Simulation summary

Crystal	Space group	System	Method	Result	observed
ZnAc2O4	I4/mmm	-	hybrid DFT (HSE06)	calculated smallest direct gap 4.386 eV	-
Sn4S3Se	Amm2	at 3 GPa	hybrid DFT (HSE06)	calculated smallest direct gap 0.825 eV	SnS0.75Se0.25 (alloy, orthorhombic, Pnma): smallest direct gap 1.2 eV (film, UV-Vis transmission)
C8H8N2Se2	C2/c	at 3 GPa	SCAN0	calculated smallest direct gap 2.591 eV	-
HgBrI	Cmc21	-	HSE06+D3	calculated smallest direct gap 3.359 eV; median energy of the optical transitions 6.734 eV	HgBrI (alloy, Cmc21): band gap 2.7 eV (approximate absorption edge from UV-vis diffuse reflectance)
Ca4N2Se	Cmcm	at 20 GPa	r²SCAN50	calculated smallest direct gap 4.672 eV	-
Si2CN4	Aea2	-4.5% biaxial strain in the (010) plane	hybrid DFT (HSE06)	calculated smallest direct gap 5.747 eV; energy relative to the unstrained cell 31.87 meV/atom; mean in-plane stress, positive in tension -8.807 GPa	-
cadmium hafnate	R-3	-	hybrid DFT (HSE06)	calculated smallest direct gap 4.766 eV	-
CaSnBi2O8	Cmmm	-	hybrid DFT (HSE06)	calculated smallest direct gap 0.933 eV	-